## (10$\bar{1}$0)-oriented W$_6$Ta surface (space group R$\bar{3}$), d$_{slab}$ = 3.4 Å
r2SCAN+D3(BJ) results
density of states within about 0.2 eV of the Fermi level: 1.050 states/eV per atom

## Sr2SnO4 (space group Cmce)
HSE06 results
computed band gap: 4.61 eV
experiment: optical gap = 4.6 eV (roughly, at an unstated temperature, by optical absorption)

## (100)-oriented Al$_2$PdTi$_3$ surface (space group Cmmm), d$_{slab}$ = 7.6 Å
HSE06 results
work function: 4.06 eV

## (11$\bar{2}$0)-oriented 3R-AgScO$_2$ surface, d$_{slab}$ = 8.0 Å
HSE06 results
ionization potential: 5.49 eV

## Ir$_8$Ru, (110) thin film, ~12 Å slab cut parallel to {100} of the cubic parent structure, with Au occupying the outermost Ir sites
optB88-vdW results
work function: 5.28 eV

## Pd$_2$Ge (space group P31m)
r²SCAN results
lattice constant a: 6.692 Å
lattice constant c: 3.488 Å

## Se$_5$S$_3$ (space group P1)
rev-vdW-DF2 results
mean distance from S to its 2 nearest neighbours: 2.267 Å

## ZnRu$_6$Si$_5$ (space group C2/m), neutral antisite Zn on the Ru sublattice (next to 6 Ru, 6 Si and 2 Zn), 24-atom supercell
HSEsol results
density of states within about 0.4 eV of the Fermi level: 0.188 states/eV per atom

## Ga$_3$IrTa$_2$ (space group P6$_3$/mmc), neutral missing Ga atom, 36-atom supercell
HSE06 results
remark: doubtful: the average over energy may be far from the value at the Fermi level itself, and can even change the other way
density of states within about 0.4 eV of the Fermi level: 0.420 states/eV per atom

## AlB$_3$N$_4$ (space group P$\bar{4}$3m), B-site Ga, site fraction 1/12
SCAN results
computed widest gap near the Fermi level: 4.036 eV
computed gap between filled and empty levels: 4.036 eV

## famatinite-type Cu$_3$SbSe$_4$, Cu-site Te (site 2 of 2), site fraction 1/12
PET-MAD-S 1.6 (machine-learned potential) results
substitution energy: 1.99 eV

## monoclinic IrBaO$_3$ (space group C2/m), O-site Cl (site 1 of 6), site fraction 1/18
r²SCAN results
remark: doubtful: it includes the strain energy of another functional's geometry
substitution energy: 1.70 eV

## Ni2InSn (space group Pmm2), neutral Sn-on-In antisite (next to 1 In, 6 Ni and 2 Sn), 24-atom cell
optB86b-vdW results
density of states within about 0.4 eV of the Fermi level: 0.534 states/eV per atom

## Al$_5$Co$_4$Rh (space group P4/mmm), Rh-site Cu, site fraction 1/4
PBEsol results
density of states within about 0.4 eV of the Fermi level: 0.494 states/eV per atom

## Ti3Ge2 (space group P4/mbm), neutral Ti vacancy (4-fold site), 30-atom cell, Ge-rich
PBEsol results
formation energy: 1.75 eV

## Au$_2$BaO$_2$ (space group I4$_1$/amd)
r²SCAN results
lattice constant a: 6.006 Å
lattice constant c: 10.61 Å